r2SCAN+D4 predicts that L12 Fe3Pt (space group Pm-3m) has a lattice constant a of 3.736 Å. When Fe3Pt (Pm-3m) is measured, a = 3.73 Å (diffraction).